Simulation summary

We ran PET-OMAD-S (machine-learned potential) on AlPd$_{7}$ (I4/mmm) and found that its B$_{0}$ is 187 GPa.

We ran sX-LDA on VZrPtS6 (P3m1) and found that its net spin moment is 0.1 Bohr magnetons per atom.

We ran rev-vdW-DF2 on Nb (biaxially strained by +1.6% in the (110) plane) and found that its reflectivity at 589 nm is 57.01 %, its index of refraction at 589 nm is 3.268, its extinction coefficient κ (λ = 589 nm) is 3.491, its index of refraction at 193 nm is 0.689 and its extinction coefficient κ (λ = 193 nm) is 2.726. Experimentally, unstrained Nb (Im-3m) has a refractive index of 2.93 (at 551 nm).

We ran SevenNet-0 (machine-learned potential) on TiVSi (P4/nmm) (remark: without LO-TO splitting) and found that its highest-frequency Γ mode without LO–TO splitting is 391 1/cm.

We ran DFT-PBEsol on In$_{3}$Ag$_{3}$Y$_{2}$Gd (Amm2) (biaxially strained by -0.5% in the (001) plane) and found that its a-axis length is 3.988 Å, its unit-cell edge length b is 13.20 Å, its lattice parameter c is 7.685 Å, its theoretical density is 8.236 g cm⁻³, its ⟨d$_{NN}$⟩ is 2.903 Å and its shortest center-to-vertex distance in the In coordination polyhedron is 2.811 Å.

When C$_{10}$H$_{12}$N$_{2}$O$_{8}$S$_{2}$ (P$\bar{1}$) is calculated with HSE06+D3, the a-axis length is 6.716 Å, the unit-cell edge length b is 7.093 Å, the lattice parameter c is 7.963 Å, the theoretical density is 1.666 g cm⁻³ and the ⟨d$_{NN}$⟩ is 1.179 Å.

When Ti3Ir2Cu2Al (Pmm2) is calculated with DFT (r2SCAN), the computed energy gap is 0.0 eV.

When thortveitite-type Mg2As2O7 (C2/m) (+1% uniaxial strain along [010]) is calculated with hybrid DFT (HSE06), the onset energy of strong light absorption (abs. coeff. 10/μm) is 6.547 eV, the reflectivity at 589 nm is 6.714 %, the index of refraction at 589 nm is 1.699, the extinction coefficient κ (λ = 589 nm) is 0.000, the index of refraction at 193 nm is 2.026 and the extinction coefficient κ (λ = 193 nm) is 0.129.

We ran DFT (r2SCAN) on Ga$_{3}$Ca$_{3}$Si$_{2}$SbO$_{14}$ (P321) (biaxially strained by -1.5% in the (0001) plane) and found that its volume is 12 Å³ per atom.

When MgLi$_{2}$SiS$_{4}$ (I$\bar{4}$) (biaxially strained by -1% in the (001) plane) is calculated with DFT (r2SCAN), the energy relative to the unstrained structure is 0.559 meV per atom and the average in-plane stress (tensile positive) is -0.414 GPa.

We ran PET-MAD-S 1.6 (machine-learned potential) on WTa$_{2}$Hf$_{3}$N$_{6}$ (P3m1) (uniaxial [11$\bar{2}$0] strain of +3%) and found that its energy relative to the unstrained structure is 11.99 meV per atom and its σ$_{uniaxial}$ (tensile > 0) is 11.52 GPa.

We ran DFT (r2SCAN) on FeV (Imma) (remark: doubtful) and found that its B$_{0}$ is 155 GPa. When FeV (Pm-3m) is measured, the bulk modulus is 176 GPa (ultrasonic pulse-echo).

We ran DFT (r2SCAN) on SnAl$_{2}$GaIrSc$_{3}$Ge (Ima2) and found that its volume is 18 Å³ per atom.

When PtRu$_{3}$Hf$_{8}$ (P4/mmm) is calculated with PET-OMat-S (machine-learned potential), the volume is 19 Å³ per atom.

When Al$_{3}$Cu$_{3}$Ir$_{2}$ (P3m1) (biaxially strained by +0.5% in the (0001) plane) is calculated with DFT (r2SCAN), the a-axis length is 4.184 Å, the lattice parameter c is 7.606 Å, the theoretical density is 9.446 g cm⁻³, the ⟨d$_{NN}$⟩ is 2.472 Å, the shortest center-to-vertex distance in the Ir coordination polyhedron is 2.417 Å and the maximum distance from Ir to its first-shell neighbors is 2.773 Å.

We ran DFT-PBEsol on MgNi6As4 (P-6m2) and found that its formation energy is -0.4 eV per atom.

When MgCdZn2O4 (R3m) (+1% uniaxial strain along [0001]) is calculated with LDA+U, the computed energy gap is 0.6 eV.

We ran MACE-MPA-0 (machine-learned potential) on NiCo$_{5}$MoTa (P4/mmm) and found that its volume is 12 Å³ per atom.

We ran HISS on YOI (P4/nmm) and found that its computed smallest valence-to-conduction band gap at the same k-point is 5.077 eV.

We ran DFT-PBEsol on Co$_{3}$PdSiGe$_{3}$ (Cm) (biaxially strained by -2.4% in the (100) plane) and found that its volume is 13 Å³ per atom.

When GaPd$_{2}$Mn (Fm$\bar{3}$m) is calculated with LDA (VWN), the net spin moment is 1.0 Bohr magnetons per atom.

When AgLaAsF (P4/nmm) is calculated with hybrid DFT (HSE06), the volume is 19 Å³ per atom.

When CdPb$_{3}$Se$_{4}$ (I4/mmm) is calculated with hybrid DFT (HSE06), the onset energy of strong light absorption (abs. coeff. 10/μm) is 1.903 eV, the reflectivity at 589 nm is 49.24 %, the index of refraction at 589 nm is 5.508, the index of refraction at 193 nm is 1.046 and the extinction coefficient κ (λ = 193 nm) is 1.571.

When Al$_{3}$CoRu$_{2}$ (P4/mmm) is calculated with hybrid DFT (HSE06), the computed energy gap is 0.0 eV.